Calculated properties

Q: What does PBEsol give for Mg2SiGeP4 [I-4, tetragonal]?
A: The bulk modulus is 72 GPa.

Task: estimate the HSE06@PBE result for a (110)-oriented surface of β-GaAlO3 (5.8 Å film).
Answer: IP 8.4 eV

Task: estimate the PBE result for In [Im-3m].
Answer: average volume per atom 28 Å^3/atom
When In (I4/mmm) is measured, the volume is 25.49 Å³/atom (diffraction).

Q: What does LDA give for Ga3BP4 [P-43m, cubic] (remark: doubtful: it includes the strain energy of another functional's geometry)?
A: The ΔH_mix relative to GaP (F-43m) and BP (F-43m) is 132.0 meV/atom.

Q: What does PBEsol give for Ni2InSb [Pmn21, orthorhombic]?
A: The lattice parameter a is 3.835 Å, the b lattice parameter is 6.116 Å, the c-axis length is 5.473 Å, the calculated density is 9.157 g/cm3, the mean nearest-neighbor separation is 2.561 Å and the separation of the closest pair of atoms is 2.514 Å.

Q: What does PBE+D3(BJ) give for a two-dimensional structure of WSeTe [P-3m1, trigonal] (2 layers)?
A: The IP is 4.1 eV.

Task: estimate the optB86b-vdW result for a P-on-C substitution (site 3 of 4) in Ta5NbC6 [P2/m, monoclinic] (16.7% P).
Answer: density of states within about 0.4 eV of the Fermi energy 0.396 states/eV per atom

Task: estimate the PBEsol result for a Bi-on-S substitution (next to 3 Mo) in MoHfS4 [P-6m2, hexagonal] (6.25% Bi).
Answer: density of states within about 0.4 eV of the Fermi energy 0.341 states/eV per atom

Q: What does PBEsol give for a (10-10)-oriented surface of Sc2In [P63/mmc, hexagonal] (17.3 Å film)?
A: The electron work function is 3.8 eV.

Task: estimate the HSE06@PBE result for a (11-20)-oriented surface of BaPbSSe [R3m, rhombohedral] (9.0 Å film).
Answer: electron affinity (EA) 2.0 eV

Task: estimate the PBE result for a neutral Si-site vacancy (next to 2 Ge, 3 Si and 5 W) in W3Ge2Si4 [Fmm2, orthorhombic] (27-atom cell, from the pure elements).
Answer: E_form 2.1 eV

Q: What does r2SCAN give for the (110) surface of B11 TiAg [P4/nmm] (4.1 Å film)?
A: The calculated Eg is 0.0 eV.